formula; space group; system; functional; remark; result; experimental value
Ge6SSe3Te2; Cm; -; DFT-PBEsol; -; "lattice constant a 7.135 angstrom; b lattice parameter 3.984 angstrom; c lattice constant 19.43 angstrom; mass per unit volume 5.776 g cm⁻³; ⟨dNN⟩ 2.652 angstrom; β (conventional cell) 91.19 deg"; -
Hf3PbBa2O9; P4/mmm; -0.75% (110) biaxial strain; DFT-PBE; -; "lattice constant a 4.181 angstrom; c lattice constant 12.46 angstrom; mass per unit volume 8.856 g cm⁻³; ⟨dNN⟩ 2.250 angstrom; minimum first-shell coordination distance d_min of Pb 2.931 angstrom; longest Pb bond length in the first coordination shell 2.975 angstrom"; -
Ta6C2N; P312; -1.5% (0001) biaxial strain; DFT-PBE; -; "lattice constant a 5.299 angstrom; c lattice constant 5.004 angstrom; mass per unit volume 15.34 g cm⁻³; ⟨dNN⟩ 2.162 angstrom; minimum first-shell coordination distance d_min of Ta 2.161 angstrom; longest Ta bond length in the first coordination shell 2.172 angstrom"; -
calcite-type gallium orthoborate; R-3c; -1% axial strain in the [1-100] direction; DFT-PBEsol; -; "lattice constant a 4.559 angstrom; c lattice constant 14.22 angstrom; mass per unit volume 4.971 g cm⁻³; ⟨dNN⟩ 1.501 angstrom; minimum first-shell coordination distance d_min of Ga 1.984 angstrom; longest Ga bond length in the first coordination shell 2.004 angstrom"; unstrained GaBO3 (R-3c): a = 4.571, c = 14.192 Å (single crystal, 293 K, single-crystal X-ray diffraction)
GaS (gallium monosulfide); -; 2D sheet; DFT-PBEsol; -; "lattice constant a 3.560 angstrom; thickness d from the bottommost to the topmost atom 4.615 angstrom; longest Ga bond length in the first coordination shell 2.434 angstrom"; -
Ru4NbTa3; Pmmm; -; DFT-r2SCAN; -; "lattice constant a 3.053 angstrom; b lattice parameter 6.106 angstrom; c lattice constant 6.809 angstrom; mass per unit volume 13.61 g cm⁻³; ⟨dNN⟩ 2.712 angstrom; minimum first-shell coordination distance d_min of Nb 2.828 angstrom"; -
PbCdS2; P3m1; -; DFT (LDA); -; "lattice constant a 4.114 angstrom; c lattice constant 7.696 angstrom; mass per unit volume 5.650 g cm⁻³; ⟨dNN⟩ 2.567 angstrom"; -
TiZrSr2O6; P4/mmm; at 2 gigapascals; DFT-PBEsol; -; "lattice constant a 4.020 angstrom; c lattice constant 7.972 angstrom; mass per unit volume 5.288 g cm⁻³; ⟨dNN⟩ 2.127 angstrom; minimum first-shell coordination distance d_min of Ti 1.901 angstrom; longest Ti bond length in the first coordination shell 2.010 angstrom"; -
Mn6RuPtN2; P4/mmm; +0.75% biaxial strain in the (001) plane; DFT-PBEsol; doubtful; "lattice constant a 3.811 angstrom; c lattice constant 7.630 angstrom; mass per unit volume 9.797 g cm⁻³; ⟨dNN⟩ 2.054 angstrom; minimum first-shell coordination distance d_min of Mn 1.901 angstrom; longest Mn bond length in the first coordination shell 1.914 angstrom"; -
V2MnCoO7; C2; -1.5% axial strain in the [010] direction; DFT-PBEsol; -; "lattice constant a 6.244 angstrom; b lattice parameter 8.327 angstrom; c lattice constant 5.056 angstrom; mass per unit volume 4.246 g cm⁻³; ⟨dNN⟩ 1.772 angstrom; minimum first-shell coordination distance d_min of O 1.673 angstrom"; -
Ni2YP2; I4/mmm; -; DFT-PBE; -; "lattice constant a 3.879 angstrom; c lattice constant 9.403 angstrom; mass per unit volume 6.295 g cm⁻³; ⟨dNN⟩ 2.416 angstrom"; a = 3.859, c = 9.332 Å (powder)
VNiK2F8; P2/c; -; PBE+U; -; "lattice constant a 7.745 angstrom; b lattice parameter 6.043 angstrom; c lattice constant 10.86 angstrom; β (conventional cell) 134.5 deg"; -
HfGeW2O10; Pmm2; -2% biaxial strain in the (001) plane; DFT-PBEsol; -; "lattice constant a 3.659 angstrom; b lattice parameter 7.226 angstrom; c lattice constant 6.444 angstrom; mass per unit volume 7.589 g cm⁻³; ⟨dNN⟩ 1.836 angstrom; minimum first-shell coordination distance d_min of Ge 1.772 angstrom"; -
TiWO5; Pmc21; -; DFT-PBEsol; -; "lattice constant a 3.448 angstrom; b lattice parameter 5.476 angstrom; c lattice constant 11.84 angstrom; mass per unit volume 4.632 g cm⁻³; ⟨dNN⟩ 1.810 angstrom"; -
Ga5P3As2; R3m; -; DFT-PBEsol; -; "lattice constant a 3.907 angstrom; c lattice constant 47.85 angstrom; mass per unit volume 4.658 g cm⁻³; ⟨dNN⟩ 2.376 angstrom; minimum first-shell coordination distance d_min of P 2.353 angstrom; longest P bond length in the first coordination shell 2.380 angstrom"; -
Sn2Cu3Co3; Amm2; -3% (001) biaxial strain; DFT-PBEsol; -; "lattice constant a 4.099 angstrom; b lattice parameter 5.179 angstrom; c lattice constant 9.475 angstrom; mass per unit volume 9.987 g cm⁻³; ⟨dNN⟩ 2.499 angstrom; minimum first-shell coordination distance d_min of Sn 2.583 angstrom"; -
Sn2Pb2S3Se; R3m; -; DFT-PBE; -; "lattice constant a 4.228 angstrom; c lattice constant 41.57 angstrom; mass per unit volume 6.403 g cm⁻³; ⟨dNN⟩ 2.939 angstrom; minimum first-shell coordination distance d_min of Se 2.969 angstrom; longest Se bond length in the first coordination shell 3.145 angstrom"; -
wolframite nickel(II) tungstate; -; -; DFT-r2SCAN; -; "lattice constant a 4.586 angstrom; b lattice parameter 5.663 angstrom; c lattice constant 4.920 angstrom; mass per unit volume 7.968 g cm⁻³; ⟨dNN⟩ 1.883 angstrom; β (conventional cell) 90.06 deg"; a = 4.6, b = 5.666, c = 4.912 Å (powder X-ray diffraction, on the paper's own axes)
Cs2TeBr3I3; R3m; -; DFT-PBEsol; -; "lattice constant a 8.032 angstrom; c lattice constant 19.37 angstrom; mass per unit volume 4.668 g cm⁻³; ⟨dNN⟩ 3.065 angstrom"; -
TaBiSe4; P-6m2; +1.5% (0001) biaxial strain; PBE+D3(BJ); -; "lattice constant a 3.609 angstrom; c lattice constant 13.04 angstrom; mass per unit volume 7.965 g cm⁻³; ⟨dNN⟩ 2.759 angstrom; minimum first-shell coordination distance d_min of Se 2.642 angstrom; longest Se bond length in the first coordination shell 2.877 angstrom"; -
Na2H8AsPO10; Pm; at 3 gigapascals; DFT-r2SCAN; -; "lattice constant a 5.133 angstrom; b lattice parameter 6.901 angstrom; c lattice constant 5.682 angstrom; mass per unit volume 2.642 g cm⁻³; ⟨dNN⟩ 1.268 angstrom; minimum first-shell coordination distance d_min of O 0.979 angstrom"; -
1T-SnSSe; -; +0.8% (0001) biaxial strain; PBE+D3(BJ); -; "lattice constant a 3.784 angstrom; c lattice constant 5.860 angstrom; mass per unit volume 5.250 g cm⁻³; ⟨dNN⟩ 2.652 angstrom; minimum first-shell coordination distance d_min of Se 2.708 angstrom; longest Se bond length in the first coordination shell 2.708 angstrom"; -
beta′-MoO3; P21/c; -0.5% biaxial strain in the (001) plane; DFT-PBEsol; -; "lattice constant a 7.219 angstrom; b lattice parameter 7.612 angstrom; c lattice constant 10.65 angstrom; mass per unit volume 4.424 g cm⁻³; ⟨dNN⟩ 1.770 angstrom; minimum first-shell coordination distance d_min of O 1.729 angstrom"; "MoO3 (P21/c): a = 7.425 Å (neutron powder diffraction, on the paper's own axes); unstrained MoO3 (molybdite, Pnma): density 4.709 g/cm³ (X-ray density)"
MnBaSb2; I4/mmm; -0.75% axial strain in the [001] direction; DFT-PBEsol; -; "lattice constant a 4.396 angstrom; c lattice constant 23.73 angstrom; mass per unit volume 6.310 g cm⁻³; ⟨dNN⟩ 2.998 angstrom; minimum first-shell coordination distance d_min of Sb 2.683 angstrom; longest Sb bond length in the first coordination shell 3.109 angstrom"; unstrained MnBaSb2 (I4/mmm): a = 4.53, c = 24.34 Å (diffraction)